Task: estimate the HSE06@PBE result for BiNbO6Sr2 (space group Pmm2, no. 25) (cell parameters taken from Ba2BiNbO6).
Answer: computed smallest direct gap 3.419 eV

Task: estimate the r2SCAN result for hcp iridium (space group P63/mmc, no. 194).
Answer: lowest optical phonon at the zone centre (negative if imaginary) 123.7 cm⁻¹

Q: What does PBE+D3 give for BiSbSeTe2 (space group C2/m, no. 12) (remark: doubtful: the gap is so narrow that the bands may be crossed or inverted)?
A: The computed band gap is 0.07 eV.

Q: What does PBEsol give for AlInO3 (space group R32, no. 155)?
A: The mean electron effective mass is 0.26 electron masses.

Task: estimate the PBEsol result for Cd3BeS3Se (space group R3m) (+1.5% shear strain between [1-100] and [11-20]).
Answer: computed smallest direct gap 1.454 eV

Q: What does PBEsol give for NaCoZr2F11 (space group C2/m)?
A: The computed band gap is 0.42 eV.

Q: What does vdW-DF-C09 give for Cu5IrTaTi3 (space group Amm2, no. 38) (at p = 8 GPa)?
A: The volume is 13.2 Å³ per atom.

Task: estimate the PET-OMat-S (machine-learned potential) result for Co4Ge7Si (space group C2) (-0.75% uniaxial strain along [100]).
Answer: energy relative to the unstrained cell 0.416 meV/atom and uniaxial stress, positive in tension -1.244 GPa

Task: estimate the PBE+D3(BJ) result for AlB5N3P3 (space group Amm2, no. 38).
Answer: hole mass (harmonic mean over directions) 0.192 m_e

Q: What does SCAN give for NbO4V (space group P-4m2, no. 115) (cell parameters taken from LuNbO4)?
A: The largest spin moment on one atom is 1.847 μB.

Task: estimate the HSE06 result for cubic perovskite barium titanium oxide ((001) biaxial strain, ε = +1.2%).
Answer: computed smallest direct gap 3.092 eV
In experiments on unstrained BaTiO3 (Pm-3m), the band gap is 3.41 eV (thermal gap from high-temperature equilibrium conductivity (above 600 C), conductivity minimum vs PO2).

Task: estimate the PBEsol result for BiO6Sr2Ta (space group R-3, no. 148) ((0001) biaxial strain, ε = +3%).
Answer: lowest optical phonon at the zone centre (negative if imaginary) -28.16 cm⁻¹, mean electronic relative permittivity 5.650, long-wavelength refractive index (mean over directions) 2.377 and birefringence (extraordinary less ordinary index) -0.086

Task: estimate the PBEsol result for LaNaO6RuTa (space group F-43m, no. 216).
Answer: density 7.394 g/cm³, mean distance to the nearest neighbour 2.125 Å, lattice constant a 7.857 Å and mean distance from the Ru site to its 6 nearest neighbours 1.968 Å

Task: estimate the PBE result for CoGeW (space group P-62m, no. 189) (cell parameters taken from WPdGe).
Answer: density of states within about 0.2 eV of the Fermi level 0.948 states/eV per atom, spin polarisation near the Fermi level -24.61 % and largest spin moment on one atom 0.989 μB

Task: estimate the rev-vdW-DF2 result for scandium orthotantalate (ScTaO4) (space group P-4m2, no. 115) (cell parameters taken from AlTaO4).
Answer: hole mass (harmonic mean over directions) 1.078 m_e

Task: estimate the PBEsol result for AgRb2S4Ta (space group Fddd, no. 70).
Answer: computed band gap 2.49 eV

Q: What does HSEsol give for SiSn (space group Imm2) (+2.4% biaxial strain in the (001) plane, other dimensions held)?
A: The computed smallest direct gap is 0.193 eV.

Task: estimate the LDA result for cubic hafnium dioxide.
Answer: computed smallest direct gap 3.659 eV
In experiments on HfO2 (monoclinic, P21/c), the smallest direct gap is 5.61 eV (powder, 300 K, diffuse reflectance).

Task: estimate the r2SCAN result for Zn6STe5 (space group Cm).
Answer: computed band gap 1.21 eV

Task: estimate the PBE result for L21 CuNi2Sn (+2.4% strain along the [111] axis, no transverse cell relaxation).
Answer: computed band gap 0.00 eV

Q: What does PBEsol give for Mg3Ir (space group P63/mmc) (+3% biaxial strain in the (0001) plane)?
A: The lattice constant a is 4.677 Å, the lattice constant c is 8.110 Å, the density is 5.733 g/cm³, the mean distance to the nearest neighbour is 2.665 Å, the shortest distance from Mg to its first shell of neighbours is 2.653 Å and the longest distance from Mg to its first shell of neighbours is 3.042 Å.
As measured, unstrained Mg3Ir (P63/mmc) has a = 4.549, c = 8.229 Å (diffraction).

Q: What does PBE give for Mg3Te8Zn5 (space group Pmm2, no. 25) (Pmm2-type order, 54% pairs of dissimilar atoms)?
A: The mean electron effective mass is 0.12 electron masses.

Task: estimate the HSE06 result for ZrVSe4 (space group Pc) (-2.4% biaxial strain in the (001) plane).
Answer: computed band gap 0.00 eV

Q: What does r2SCAN give for CoGe4NiPt2 (space group Pm, no. 6) (uniaxial strain ∥ [100]: +1.6%)?
A: The longest distance from Pt to its first shell of neighbours is 2.990 Å and the mean transverse strain is -0.627 %.

Task: estimate the PBEsol result for a sheet of TlGaTe2 (remark: doubtful).
Answer: ionization potential 4.74 eV

Q: What does PET-OMat-S (machine-learned potential) give for As4Cr3Fe (space group P2/m, no. 10)?
A: The bulk modulus is 98 GPa.

Task: estimate the PBE+D4 result for CLi4OTe6 (space group P-62m, no. 189) (remark: doubtful).
Answer: density of states within about 0.4 eV of the Fermi level 0.402 states/eV per atom

Task: estimate the PBE result for B1 zinc monoxide ((110) biaxial strain, ε = -2%).
Answer: volume 10.0 Å³ per atom
As measured, unstrained ZnO (P63mc) has a volume of 11.80 Å³/atom (diffraction).

Task: estimate the LDA result for TeSe5 (space group P2) (remark: doubtful: the gap is so narrow that the bands may be crossed or inverted).
Answer: computed band gap 0.14 eV

Q: What does revTPSS give for PdNi3 (space group Pmmm)?
A: The net magnetic moment is 0.59 μB per atom.
In experiments on Ni0.75Pd0.25 (alloy, Fm-3m), the saturation moment per atom is 0.59 μB.

Task: estimate the GFN1-xTB (tight binding) result for open-framework Si (Si24) (space group Cmcm).
Answer: mean electron effective mass 0.41 electron masses
Measurements on Si (phase not stated) find an electron mass of 0.19 m_e (smallest effective mass).

Q: What does SCAN give for C3Ge3Si5Zr (space group Pm, no. 6) (at p = 8 GPa)?
A: The computed band gap is 0.00 eV.